Simulation summary

Within r2SCAN, BiCuO2 (P21/m) is found to have a net moment of 0.00 μB/atom.

Within r2SCAN, AlGeLiO4 (P6422) is found to have an electronic permittivity of 2.45.

BeCaO4Si (I-4) was studied in r2SCAN+rVV10, where its volume equals 11.8 Å³/atom.

Within r2SCAN, CuNi3O4 (Cmmm) (remark: the magnetic order is undecided) is found to have a largest atomic moment of 1.57 μB, a magnetisation of 0.00 T and a lead of parallel spins over the best other order of -78 meV per magnetic atom.

AsHfOs (P-62m) was studied in r2SCAN, where its energy of formation equals -0.62 eV/atom.

Ge2Pt2Sr (I4/mmm) was studied in r2SCAN, from the optical spectrum, where its plasma energy of the free electrons equals 5.58 eV.

Within HSE06+D3, BrHf2IN2 (Pmm2) is found to have a volume of 21.7 Å³/atom.

CaGe2Pd2 (I4/mmm) was studied in r2SCAN, where its volume equals 18.8 Å³/atom.

InMgTe3Y (R3m) was studied in PBE, where its density equals 4.87 g/cm³, its energy above competing phases equals 25 meV/atom and its cohesive energy equals 3.48 eV/atom.

SbZr3 (Pm-3n) was studied in linear response in PBEsol, where its electron-phonon coupling λ equals 1.17.

LuRu2Sc (Fm-3m) was studied in r2SCAN, where its energy of formation equals -0.48 eV/atom.

In the lab, Ga2O3 (C2/m) shows a highest zone-centre phonon of 767 cm⁻¹ (at room temperature, by Raman scattering, on a single crystal). Within r2SCAN, Ga2O3 (Cmc21) (remark: without LO-TO splitting) is found to have a top optical phonon of 780 cm-1.